{"formula": "2H-CdI2", "sg": "P-3m1", "xc": "r²SCAN with spin-orbit coupling", "spin splitting at the valence edge in r2SCAN [meV]": 0.000, "Rashba coefficient of the valence edge in r2SCAN [eV Å]": 0.00, "spin splitting at the conduction edge in r2SCAN [meV]": 0.000, "Rashba coefficient of the conduction edge in r2SCAN [eV Å]": 0.00, "valley splitting of the valence edge in r2SCAN [meV]": 0.000}
{"formula": "KEuCu2Te4", "sg": "P4mm, tetragonal", "xc": "r2SCAN", "volume [Å³ per atom]": 27.6}
{"formula": "Na3CoFeO5", "sg": "C2, monoclinic", "xc": "r2SCAN", "net magnetic moment [μB per atom]": 0.00}
{"formula": "La4O4(O2)F2", "sg": "Pmm2, orthorhombic", "xc": "r2SCAN", "formation energy [eV per atom]": -3.59}
{"formula": "Cs2CoAuF6", "sg": "I4/mmm, tetragonal", "xc": "r²SCAN+U", "density [g/cm³]": 6.05, "energy above competing phases [meV/atom]": 71}
{"formula": "Al(CO3)(OH)", "sg": "Cc, monoclinic", "xc": "HSE06", "calculated band gap [eV]": 6.93}
{"formula": "AgMn2GaS4", "sg": "Pmn21", "xc": "r2SCAN", "net magnetic moment [μB per atom]": 0.00}
{"formula": "SmMoO3", "sg": "R3c, rhombohedral", "xc": "r²SCAN+U", "remark": "4f moments left out", "net magnetic moment [μB per atom]": 0.00}
{"formula": "LiBiCr2O6", "sg": "R3", "xc": "r2SCAN", "net magnetic moment [μB per atom]": 0.40}
{"formula": "Zn2NiF6", "sg": "P-31m, trigonal", "xc": "r²SCAN+rVV10", "shear modulus [GPa]": 44, "Young's modulus [GPa]": 117}
{"formula": "TiVB", "sg": "P-62m, hexagonal", "xc": "r2SCAN", "bulk modulus [GPa]": 206}
{"formula": "Ca2MnN3", "sg": "C2/c, monoclinic", "xc": "PBE", "net magnetic moment [μB per atom]": 0.00}
{"formula": "Li3CoO2(O2)2", "sg": "R-3m", "xc": "r²SCAN+U", "remark": "the magnetic order is undecided", "largest atomic moment [μB]": 0.33, "magnetisation [T]": 0.00, "size of the spin polarisation at Fermi level [%]": 0.0, "lead of parallel spins over the best other order [meV per magnetic atom]": -2}
{"formula": "AgZnPS4", "sg": "I-4, tetragonal", "xc": "PBE", "net magnetic moment [μB per atom]": 0.00}
{"formula": "K2MgBr4", "sg": "Cmmm", "xc": "r²SCAN+rVV10", "volume [Å³ per atom]": 36.1}
{"formula": "B82 Ni2In", "xc": "r2SCAN", "net magnetic moment [μB per atom]": 0.00}
{"formula": "PbTiSiO5", "sg": "Fmmm, orthorhombic", "xc": "r2SCAN", "density [g/cm³]": 5.24, "energy above competing phases [meV/atom]": 68, "cohesive energy [eV/atom]": 5.96}
{"formula": "Cs2K4S3", "sg": "P6322, hexagonal", "xc": "HSE06", "calculated band gap [eV]": 3.22}
{"formula": "LiRhPb6", "sg": "R-3, rhombohedral", "xc": "r2SCAN", "net magnetic moment [μB per atom]": 0.00}
{"formula": "ScCr2B4", "sg": "Immm, orthorhombic", "xc": "r2SCAN", "density [g/cm³]": 4.86, "energy above competing phases [meV/atom]": 73, "cohesive energy [eV/atom]": 5.66, "states at Fermi level [per eV per atom]": 0.28}
{"formula": "Ni2FeS4", "sg": "Fd-3m, cubic", "xc": "r2SCAN", "formation energy [eV per atom]": -0.52}
{"formula": "PbMgTi2O6", "sg": "R-3, rhombohedral", "case": "spin polarization neglected", "xc": "r2SCAN", "calculated band gap [eV]": 3.24}
{"formula": "UOTe (uranium oxytelluride)", "sg": "P4/nmm, tetragonal", "xc": "r2SCAN", "volume [Å³ per atom]": 20.7, "lab value": "volume 20.12 Å³/atom (diffraction)"}
{"formula": "MgI2 (magnesium iodide)", "sg": "I-42d, tetragonal", "case": "spin polarization neglected", "xc": "r2SCAN", "volume [Å³ per atom]": 43.0, "lab value": "MgI2 (P-3m1): volume 34.18 Å³/atom (150 K, diffraction)"}